First-principles data

| Crystal | Space group | Case | Theory | Result | measured |
|---|---|---|---|---|---|
| ferroelectric lithium metaniobate | - | +0.8% uniaxial strain along [11-20] | GGA-PBE | lattice constant a 5.192 Å; lattice constant c 13.99 Å; density 4.487 g/cm³; mean distance to the nearest neighbour 1.924 Å; shortest distance from Nb to its first shell of neighbours 1.880 Å; longest distance from Nb to its first shell of neighbours 1.893 Å | unstrained LiNbO3 (R3c): density 4.7 g/cm³ (single crystal, Li-deficient); unstrained LiNbO3 (trigonal, R3c): a = 5.148 Å (single crystal) |
| Ge2NbSi6Ti2Zr | #21 | - | GGA-PBEsol | lattice constant a 4.898 Å; lattice constant b 8.696 Å; lattice constant c 8.426 Å; density 5.493 g/cm³; mean distance to the nearest neighbour 2.581 Å; shortest distance from Nb to its first shell of neighbours 2.602 Å | - |
| calcium magnesium silicide | #62 | -0.75% biaxial strain in the (001) plane | GGA-PBEsol | lattice constant a 7.335 Å; lattice constant b 4.373 Å; lattice constant c 8.266 Å; density 2.316 g/cm³; mean distance to the nearest neighbour 2.833 Å; shortest distance from Ca to its first shell of neighbours 3.064 Å | CaMgSi (Pnma): a = 7.482, b = 4.432, c = 8.313 Å (on the paper's own axes) |
| C14 Al2Hf | - | +1.6% biaxial strain in the (0001) plane | GGA-PBEsol | lattice constant a 5.292 Å; lattice constant c 8.568 Å; density 7.429 g/cm³; mean distance to the nearest neighbour 2.755 Å; shortest distance from Al to its first shell of neighbours 2.571 Å; longest distance from Al to its first shell of neighbours 2.721 Å | unstrained Al2Hf (P63/mmc): a = 5.241, c = 8.674 Å (powder X-ray diffraction), density 7.532 g/cm³ (X-ray) |
| As2Ga3P | #119 | - | GGA-PBE | lattice constant a 4.009 Å; lattice constant c 16.97 Å; density 4.749 g/cm³; mean distance to the nearest neighbour 2.443 Å | - |
| As2Cl2VW | #187 | at 6 GPa | PBE+D3(BJ) | lattice constant a 2.923 Å; lattice constant c 13.03 Å; density 7.847 g/cm³; mean distance to the nearest neighbour 2.521 Å; shortest distance from Cl to its first shell of neighbours 2.503 Å; longest distance from Cl to its first shell of neighbours 2.503 Å | - |
| ordered Cd0.5Zn0.5As2 | #22 | - | GGA-PBE | lattice constant a 4.600 Å; lattice constant b 10.94 Å; lattice constant c 11.50 Å; density 5.480 g/cm³; mean distance to the nearest neighbour 2.530 Å | - |
| LiO2V | #141 | +1.2% uniaxial strain along [110] | GGA-PBE | lattice constant a 5.834 Å; lattice constant c 8.325 Å; density 4.215 g/cm³; mean distance to the nearest neighbour 2.030 Å; shortest distance from V to its first shell of neighbours 2.014 Å; longest distance from V to its first shell of neighbours 2.053 Å | unstrained LiO2V (R-3m): density 4.4 g/cm³ |
| ordered Cd0.75Hg0.25S | #156 | - | r²SCAN | lattice constant a 4.177 Å; lattice constant c 13.58 Å; density 5.390 g/cm³; mean distance to the nearest neighbour 2.551 Å; shortest distance from Hg to its first shell of neighbours 2.564 Å; longest distance from Hg to its first shell of neighbours 2.572 Å | - |
| Ta3AlC2 | P63/mmc | +2% biaxial strain in the (0001) plane | GGA-PBEsol | lattice constant a 3.139 Å; lattice constant c 18.84 Å; density 12.27 g/cm³; mean distance to the nearest neighbour 2.303 Å; shortest distance from Al to its first shell of neighbours 2.845 Å; longest distance from Al to its first shell of neighbours 3.139 Å | unstrained Ta3AlC2 (P63/mmc): a = 3.09, c = 19.16 Å, density 12.2 g/cm³ (theoretical density from lattice parameters) |
| NbNi2Sc | #6 | - | GGA-PBEsol | lattice constant a 2.990 Å; lattice constant b 4.102 Å; lattice constant c 5.027 Å; density 7.190 g/cm³; mean distance to the nearest neighbour 2.590 Å; β of the conventional cell 107.0 ° | - |
| N8Si3Zr3 | #146 | +0.5% uniaxial strain along [0001] | GGA-PBE | lattice constant a 9.285 Å; lattice constant c 6.780 Å; density 4.626 g/cm³; mean distance to the nearest neighbour 1.815 Å; shortest distance from Si to its first shell of neighbours 1.714 Å; longest distance from Si to its first shell of neighbours 1.831 Å | - |